Pb3SeOI2 in Cm was studied in HSE06 hybrid DFT, where its theoretical lowest direct band-gap energy E_dir equals 2.278 eV.
GeZrO3 in R3m was studied in HSE06 hybrid DFT, where its theoretical lowest direct band-gap energy E_dir equals 4.755 eV, its VRH shear modulus G equals 44.16 GPa, its aggregate Young's modulus Y (VRH) equals 118.0 GPa, its elastic stiffness c11 equals 246.9 GPa, its elastic stiffness c12 equals 142.6 GPa and its elastic stiffness c13 equals 78.30 GPa.
ZnIn4P4Se in R3m was studied in MS1, where its theoretical lowest direct band-gap energy E_dir equals 0.982 eV.
In the lab, unstrained GaSe (P63/mmc) shows a smallest direct gap of 1.97 eV (powder, diffuse reflectance). beta-GaSe in P63/mmc (+1% uniaxial strain along [0001]) was studied in HSE06+D3, where its theoretical lowest direct band-gap energy E_dir equals 2.019 eV, its median photon energy hν for optical transitions equals 5.861 eV, its energy relative to the unstrained structure equals 0.118 meV atom⁻¹ and its σ (uniaxial, tension positive) equals 0.183 GPa.